DFT results

| Compound | Space group | Case | Method | Volume [Å³/atom] | measured |
|---|---|---|---|---|---|
| Mg4CGe | P4/mmm | - | GGA-PBE | 18.1 | - |
| Y3GaAs4 | No. 156 | under 8 GPa pressure | GGA-PBE | 26.2 | - |
| Ni7Hg5B3 | No. 51 | - | GGA-PBE | 13.3 | - |
| GeTe2O6 | P21/c | - | GGA-PBE | 15.8 | volume = 14.81 Å³/atom (293 K, diffraction) |